Computed values

compound  symmetry  case  method  remark  largest single-site spin moment (m_max) [μB]  lab value
ordered W0.75Mo0.25Se2  Pmm2  neutral tungsten vacancy defect (Vac_W) (site 3 of 3), calculated in a cell of 24 atoms  HSEsol  -  0.000  -
CrF2  P21/c  (001) surface, 4.7 Å film  r2SCAN meta-GGA  -  3.767  -
Mn2SSe  P3m1  (11-20) surface, 8.0 Å film  DFT (PBEsol)  not the ground state  4.086  -
NiAl2O4  Fd-3m  -  DFT (PBEsol)  -  1.562  -
NiGa2S4  -  sheet  DFT (PBE)  -  1.293  -
tolbachite (CuCl2)  C2/m  nanosheet, 2-layer-thick film  PBE+D4  -  0.526  -
La2ScFeO6  P-6m2  (11-20) surface, 3.8 Å film  DFT (PBE)  not the ground state  2.306  -
ordered AlSe0.5S0.5  -  substitutional antimony on the selenium site (Sb_Se) in a sheet, 1 of 9 replaced  PBE+D3(BJ)  -  0.209  -
SnNbVS6  Cm  -  HSE06 hybrid DFT  -  1.457  -
CrFeO3  R-3  -  r2SCAN+rVV10  -  3.766  -
PbMnO4  Cmmm  under -1.2% of biaxial strain in the (001) plane ({001} on the underlying tetragonal axes)  DFT (PBE)  -  2.462  -
SrTi2B2O7  R32  -  DFT (PBE)  -  1.047  -
fluorite EuF2  -  (111) surface, t_film = 6.6 Å  DFT (PBEsol)  -  6.658  -
Rb2Ca2AsSb  P4mm  neutral Ca vacancy, under +1.5% of biaxial strain in the (001) plane, 24-atom cell  DFT (PBEsol)  -  0.165  -
Cr2O3  R-3c  -  DFT (PBEsol)  -  2.109  ordered moment 2.48 μB (for Cr, spherical neutron polarimetry)
MnSe  R-3m  -  DFT (PBEsol)  -  3.974  -